CrTi2 [I4/mmm], (001) biaxial strain, ε = -3%
functional: DFT (PBEsol)
volume: 14.2 Å³/atom

Ti3S2Se4 [P3m1]
functional: rev-vdW-DF2
volume: 20.6 Å³/atom

FeCsF6 [R-3]
functional: HSE06 hybrid DFT
calculated band gap: 3.58 eV

CdAuY4 [P4/mmm]
functional: SCAN+rVV10
density of states within about 0.2 eV of the Fermi level: 1.604 states/eV per atom

PtMnPb2O6 [R-3]
functional: PBEsol+DMFT
largest lasting moment of a d shell in the paramagnet: 2.985 μB
largest instantaneous moment of a d shell: 3.179 μB

PtVSe4 [C2/m]
functional: N12
net magnetic moment: 0.20 μB/atom

CoMnGe [P63/mmc]
functional: SOGGA
net magnetic moment: 0.96 μB/atom
experiment: saturation moment per atom = 0.9 μB (Ni2In type)

Pt3ReY2Si4 [P-4m2]
functional: r2SCAN meta-GGA
volume: 17.1 Å³/atom

ordered MgS0.125Se0.875 [P3m1], (0001) in-plane biaxial strain of -4.5%, no out-of-plane cell relaxation
functional: GW (G0W0 from PBEsol)
calculated band gap: 4.32 eV

Rb2ZnSnTe4 [I-42m], -1.5% uniaxial strain along [001]
functional: sX-LDA
mean electron effective mass: 0.34 m_e

KPH [P1], -3% [100] uniaxial strain
functional: r2SCAN meta-GGA
remark: doubtful: it relaxed to a cell whose proportions differ from the given one's by over 8%
mean electron effective mass: 0.51 m_e

Pt7Co2 [P-31m], constrained to the Rh2Pt7 lattice
functional: LDA (VWN)
density of states within about 0.2 eV of the Fermi level: 1.276 states/eV per atom
spin polarisation near the Fermi level: -37.79 %
largest spin moment on one atom: 2.043 μB

InKI3 [R3]
functional: HSE06 hybrid DFT
calculated smallest direct gap: 1.862 eV
hole mass (harmonic mean over directions): 0.783 m_e

Rb2CaMgSb2 [P-4m2], on the lattice of Rb2CaMgBi2
functional: HSE06 hybrid DFT
bulk modulus: 16 GPa

Bi2Cd2Sr [P-3m1]
functional: r2SCAN meta-GGA
bulk modulus: 37 GPa

Al4CuTi2 [R-3m]
functional: SevenNet-0 (machine-learned potential)
remark: doubtful: it relaxed to a cell whose proportions differ from the given one's by over 8%
formation energy: -0.24 eV/atom

PtTi2S6 [P-3m1], constrained to the Hf2PtS6 lattice
functional: r2SCAN+D3(BJ)
calculated smallest direct gap: 0.526 eV

RbKNaAgF6 [F-43m]
functional: SevenNet-0 (machine-learned potential)
volume: 16.7 Å³/atom

BaZrIrAl [F-43m]
functional: DFT-LDA
lowest optical phonon at the zone centre (negative if imaginary): 100.5 cm⁻¹

SrBi2S4 [Cmcm]
functional: MS-B86bl
onset of strong absorption (10 per μm): 2.106 eV
reflectance at 589 nm: 40.17 %
refractive index at 589 nm: 4.409
extinction coefficient at 589 nm: 0.465
refractive index at 193 nm: 1.326
extinction coefficient at 193 nm: 1.356

zinc blende CdO
functional: r2SCAN meta-GGA
volume: 16.5 Å³/atom
experiment: CdO (Fm-3m): volume = 12.95 Å³/atom (diffraction)

ordered CoGa0.75Al0.25 [R-3m], at 3 gigapascals
functional: r2SCAN meta-GGA
density of states within about 0.2 eV of the Fermi level: 0.554 states/eV per atom

Ag3RuCa2O6 [C2/m]
functional: HSE06 hybrid DFT
largest spin moment on one atom: 2.204 μB

MgRuIrSn [F-43m]
functional: MACE-MPA-0 (machine-learned potential)
longitudinal speed of sound in a polycrystal: 4.912 km/s
transverse speed of sound in a polycrystal: 2.610 km/s
elastic Debye temperature: 344.9 K